[N12] Mo2H (C2/m): volume per atom = 11.1 Å3/atom
[AM05] monoclinic Rb2ScSe4Y (P2/m, no. 10), uniaxial [001] strain of +2.4%, laterally clamped: calculated E_g = 1.56 eV
[r²SCAN+rVV10] RbLiSO4 (F-43m), on the lattice of CsLiSO4: calculated E_g = 5.38 eV
[PET-OMat-S (machine-learned potential)] orthorhombic AuNi2Sr2 (Immm, no. 71): G_H = 23.32 GPa, Hill-averaged Young's modulus = 61.43 GPa, ν (Hill average) = 0.317, polycrystalline P-wave velocity = 3.438 km s⁻¹, polycrystalline shear wave velocity = 1.779 km s⁻¹, Debye characteristic temperature from elastic data = 211.4 K
[r2SCAN meta-GGA] Zr8Fe3Ni (P422): electronic DOS in a window of about ±0.4 eV centered on the Fermi energy = 0.967 states/eV per atom
[PET-OMat-S (machine-learned potential)] monoclinic NbRh (P2/m, no. 10): lowest Γ-point phonon frequency excluding acoustic modes (imaginary reported as negative) = 82.58 cm^-1
[r2SCAN meta-GGA] rhombohedral AsGaSZn (R3m, no. 160) (remark: doubtful): c-axis κ_lat at 300 K = 19.70 W m-1 K-1
[r2SCAN meta-GGA] trigonal CCuNb2S2 (P3m1, no. 156), ε_biax = -1.5% in the (11-20) plane: out-of-plane strain normal to (11-20) = 1.250 %
[DFT (PBEsol)] rhombohedral AgPPb (R3m, no. 160): volume per atom = 28.8 Å3/atom
[optB88-vdW] cubic HfIr3 (Pm-3m, no. 221): volume per atom = 15.7 Å3/atom; vs experiment: volume = 15.23 Å³/atom (diffraction)
[DFT (PBEsol)] V8Rh (I4/mmm), +2.4% uniaxial strain along [001], other dimensions held: lowest Γ-point phonon frequency excluding acoustic modes (imaginary reported as negative) = 141.4 cm^-1
[DFT (PBEsol)] rhombohedral AgCs3K2Sb2 (R-3m, no. 166): lowest Γ-point phonon frequency excluding acoustic modes (imaginary reported as negative) = 34.50 cm^-1, ε_∞ (isotropic average) = 7.243, orientationally averaged refractive index in the long-wavelength limit = 2.691
[HSE06 hybrid DFT] tetragonal Ag2CdSc3 (P4/mmm, no. 123): electronic DOS in a window of about ±0.2 eV centered on the Fermi energy = 0.521 states/eV per atom
[HSE06 hybrid DFT] orthorhombic CaCu2O3 (Pmmn, no. 59): volume per atom = 12.4 Å3/atom
[r2SCAN meta-GGA] tetragonal NiTi2 (I4/mmm, no. 139), +2.4% biaxial strain parallel to (001), zero out-of-plane strain: lowest Γ-point phonon frequency excluding acoustic modes (imaginary reported as negative) = 157.8 cm^-1
[r2SCAN meta-GGA] monoclinic InNbO4 (C2/m, no. 12): calculated density = 5.252 g/cc, mean nearest-neighbor separation = 1.942 Å, lattice constant a = 13.27 Å, unit cell dimension b = 3.891 Å, c = 6.973 Å, conventional unit cell angle β = 107.3 deg